Calculated properties

At the GGA-PBEsol level, MnCo$_{2}$Pd (P4mm) shows a ΔH$_{f}$ of 0.07 eV per atom.
At the r²SCAN level, BaZrO$_{3}$ (R$\bar{3}$c) shows a ΔH$_{f}$ of -3.65 eV per atom. As measured, BaZrO3 (cubic perovskite, Pm-3m) has a formation enthalpy of -1779 kJ/mol (powder, 298.15 K, bomb calorimetry).
According to vdW-DF-cx, SrCa$_{2}$In$_{3}$Bi$_{6}$ (C2/m) has a ΔH$_{f}$ of -0.51 eV per atom.
At the OFR2 level, Pd$_{3}$CuNi$_{2}$In$_{6}$ (R$\bar{3}$) shows a ΔH$_{f}$ of -0.26 eV per atom.
At the PET-OMAD-S (machine-learned potential) level, Al2B6N5P3 (P3m1) shows a ΔH$_{f}$ of -0.59 eV per atom.
At the LDA level, GaAl$_{2}$Sb$_{3}$ (Cmc2$_{1}$) (remark: doubtful: it includes the strain energy of another functional's geometry) shows a ΔH$_{f}$ of -0.14 eV per atom.
According to GGA-PBEsol, NaIrS2 (P-3m1) has a ΔH$_{f}$ of -0.76 eV per atom.
At the MS2 level, CaMgGa$_{2}$ (Fm$\bar{3}$m) (remark: doubtful: it includes the strain energy of another functional's geometry) shows a ΔH$_{f}$ of -0.31 eV per atom.
At the HSE level, FeIr4 (R-3m) shows a ΔH$_{f}$ of -0.06 eV per atom.
At the PET-OMat-S (machine-learned potential) level, GaIn$_{4}$As$_{3}$N$_{2}$ (Imm2) shows a ΔH$_{f}$ of -0.06 eV per atom.
At the GAM level, Ca$_{2}$BiIO$_{6}$ (R3) shows a ΔH$_{f}$ of -1.48 eV per atom.
At the r²SCAN level, TaV$_{3}$In$_{2}$C$_{2}$ (P3m1) shows a ΔH$_{f}$ of -0.46 eV per atom.